DFT results

cubic VC, at 15 GPa / optB88-vdW / cell volume per atom 9 Å3/atom [lab value: VC (Fm-3m) at ambient pressure: volume 9.14 Å³/atom (diffraction)]
Ca$_{2}$Br$_{3}$Cl in Pm, +1.2% uniaxial strain along [001] / HSE06@PBE / calculated energy gap 6.0 eV
Ti$_{2}$CN in R-3m, +3% biaxial strain in the (0001) plane / GFN1-xTB (tight binding) / elastic strain energy 23.21 meV atom⁻¹ / direction-averaged in-plane stress σ$_{ip}$ (positive for tension) 12.18 GPa
CdSnO2 in P4mm / rev-vdW-DF2 / cell volume per atom 17 Å3/atom
AsCl$_{3}$ in R-3, at 1 GPa / LDA (remark: doubtful: it relaxed to a cell whose proportions differ from the given one's by over 8%) / effective mass of electrons 0.89 m_e
niobium tungsten oxide (Nb$_{3}$WO$_{8}$) in P2/m, -3% uniaxial strain along [010], other dimensions held / PBEsol / density of electronic states g(E) within roughly 0.4 eV on either side of the Fermi level 0.396 states/eV per atom / uniaxial normal stress (compression negative) -13.35 GPa
sodium chromium selenide (NaCrSe$_{2}$) in R-3m / PBEsol (remark: doubtful) / harmonic mean of the directional hole effective masses 2.978 m_e
Pb2Si3C3Sn2 in P3m1 / r²SCAN+rVV10 (remark: doubtful: it includes the strain energy of another functional's geometry) / formation enthalpy 0.4 eV atom⁻¹